Calculations on ScBN2 (Pmm2, no. 25) with r2SCAN+rVV10 yield a mean atomic volume of 10.3 Å^3/atom. With DFT-PBE, we obtain for GeHfO4 (F-43m, no. 216) a mean atomic volume of 26.0 Å^3/atom. Experiment gives GeHfO4 (I41/a) a volume of 10.34 Å³/atom (diffraction). With SevenNet-l3i5 (machine-learned potential), we obtain for Cu2NiAl (Fm-3m, no. 225) (at 6 GPa) a mean atomic volume of 11.6 Å^3/atom. With PET-OMat-S (machine-learned potential), we obtain for WS3 (tungsten trisulphide) (Imma, no. 74) (+2% biaxial strain in the (010) plane) a mean atomic volume of 20.8 Å^3/atom. With PET-OMat-S (machine-learned potential), we obtain for full-Heusler CrRu2Si (remark: not the ground state) a mean atomic volume of 12.9 Å^3/atom. Calculations on K2AgFeF6 (Fm-3m, no. 225) (+1% uniaxial strain along [111]) with CHGNet 0.3.0 (machine-learned potential) (remark: not the ground state) yield a mean atomic volume of 16.8 Å^3/atom. Calculations on B20 cobalt monogermanide (P213, no. 198) (at 8 GPa) with DFT-PBEsol yield a mean atomic volume of 11.4 Å^3/atom. Calculations on NbTi3O8 (P2/m, no. 10) with DFT-r2SCAN yield a mean atomic volume of 10.8 Å^3/atom. With PET-OMat-S (machine-learned potential), we obtain for KRbCd2O3 (R-3m) (at 3 GPa) a mean atomic volume of 23.8 Å^3/atom. Calculations on TaNbP2 (C2, no. 5) with DFT-PBEsol yield a mean atomic volume of 15.5 Å^3/atom. With PBE+U, we obtain for La4AgCrO8 (Cmmm) a mean atomic volume of 15.0 Å^3/atom. With DFT-PBE, we obtain for RuNi3Ge2Si2 (Pm, no. 6) a mean atomic volume of 13.4 Å^3/atom. With PET-OMAD-S (machine-learned potential), we obtain for Ge2SeTe (R-3m, no. 166) a mean atomic volume of 23.6 Å^3/atom. Calculations on AlTaO4 (aluminium tantalate) (Cmc21, no. 36) with DFT-PBEsol yield a mean atomic volume of 11.9 Å^3/atom. In the lab, AlTaO4 (C2/m) shows a volume of 11.73 Å³/atom (diffraction). With CHGNet 0.3.0 (machine-learned potential), we obtain for Cu3AsSe4 (I-42m) (at 3 GPa) a mean atomic volume of 21.1 Å^3/atom. With rigid-ion Morse (force field), we obtain for SrZnSi2O6 (C2/c, no. 15) a mean atomic volume of 11.7 Å^3/atom. Calculations on B2 IrAl (Pm-3m) with rSCAN yield a mean atomic volume of 13.4 Å^3/atom. Calculations on LaNi2Si2 (I4/mmm, no. 139) with CHGNet 0.3.0 (machine-learned potential) yield a mean atomic volume of 16.4 Å^3/atom. Calculations on NbWS2Se2 (P3m1, no. 156) with PBE+D3(BJ) yield a mean atomic volume of 19.2 Å^3/atom. Calculations on chalcopyrite copper indium sulfide with WC yield a mean atomic volume of 21.2 Å^3/atom. Experimentally, it has a volume of 21.20 Å³/atom (diffraction). With MACE-MPA-0 (machine-learned potential), we obtain for Hf2ZrTiO8 (Pmm2, no. 25) (at 1.5 GPa) a mean atomic volume of 11.1 Å^3/atom. With DFT-PBE, we obtain for NbP (niobium phosphide) (I41md, no. 109) (+1.6% biaxial strain in the (001) plane) a mean atomic volume of 16.3 Å^3/atom. With DFT (LDA), we obtain for BaCdAsF (P4/nmm, no. 129) a mean atomic volume of 21.7 Å^3/atom. Calculations on Ge7C (Amm2, no. 38) with GFN1-xTB (tight binding) yield a mean atomic volume of 22.4 Å^3/atom. Calculations on HfSnO4 (P-4m2, no. 115) with DFT-PBE yield a mean atomic volume of 11.6 Å^3/atom. Calculations on tetragonal molybdenum monoboride (+3% biaxial strain in the (100) plane) with DFT-PBEsol yield a mean atomic volume of 10.6 Å^3/atom. In the lab, unstrained MoB (I41/amd) shows a volume of 10.23 Å³/atom (diffraction). With SevenNet-0 (machine-learned potential), we obtain for Ni2GeSi (P21/m, no. 11) (+1% biaxial strain in the (001) plane) a mean atomic volume of 12.9 Å^3/atom. With TPSS, we obtain for Mg2AsTe2 (P63/mmc, no. 194) (at 3 GPa) a mean atomic volume of 24.0 Å^3/atom. With PET-OMat-S (machine-learned potential), we obtain for NiAl2 (C2/m, no. 12) a mean atomic volume of 13.5 Å^3/atom. Calculations on rock salt zirconium mononitride (Fm-3m, no. 225) (+3% biaxial strain in the (001) plane) with DFT (LDA) yield a mean atomic volume of 12.1 Å^3/atom. Experiment gives unstrained ZrN (Fm-3m) a volume of 11.99 Å³/atom (diffraction). With DFT-PBE, we obtain for NbRuB (P-62m, no. 189) (+3% uniaxial strain along [11-20]) a mean atomic volume of 12.5 Å^3/atom. With PET-OMAD-S+D3(BJ) (machine-learned potential), we obtain for Y2InGaO6 (P-6m2, no. 187) (at 2 GPa) a mean atomic volume of 12.8 Å^3/atom.